Computed values

Compound	Space group	Method	Bulk modulus K [GPa]	measured
Be2IrO4	I-42d	r2SCAN	156	-
Zr$_3$Mo$_3$B$_2$CN$_3$	No. 38	r2SCAN	286	-
TeS$_2$	No. 18	r²SCAN+rVV10	17	-
Ag7Zn7Fe3GaO3F27	P3	r2SCAN	99	-
Al$_5$B$_3$C$_6$	No. 8	r2SCAN	121	-
YMnAl$_4$	No. 216	r2SCAN	78	-
CaMn$_3$O$_4$	No. 31	r2SCAN	109	-
NaFe$_4$In$_5$Mo$_6$O$_{32}$	No. 1	r²SCAN+U	124	-
Ca7Cd25Al16As16S32	R3m	r²SCAN+rVV10	65	-
CaLaThB$_3$N$_6$	No. 2	r²SCAN+rVV10	133	-
NbNi$_2$Pd$_9$	No. 164	r2SCAN	187	-
BaCoZnAs$_2$	No. 119	PBEsol	66	-
Zr$_3$Ta$_3$Si$_2$B	No. 189	r2SCAN	176	-
SmCoGe	No. 129	r2SCAN	83	-
VO	No. 12	r²SCAN+U	172	-
CaTi2O4-type MgAl$_2$O$_4$	-	r2SCAN	218	bulk modulus 204 GPa (powder, X-ray diffraction in a helium-loaded diamond anvil cell)
Co$_5$Ge	No. 11	r2SCAN	188	-
Yb2Si2O7	C2/m	r2SCAN	156	bulk modulus 141 GPa
Cm6NiTe2	P-62m	r2SCAN	56	-
Ba2Fe6O11	P-6	r²SCAN+U	76	-
La$_6$Cu$_5$GaAl$_{18}$	No. 99	r2SCAN	84	-
CaFeAl$_2$	No. 63	r2SCAN	54	-
Fe3Pt4	R3	r2SCAN	217	-
BiPtRh2O6	Cmmm	r2SCAN	214	-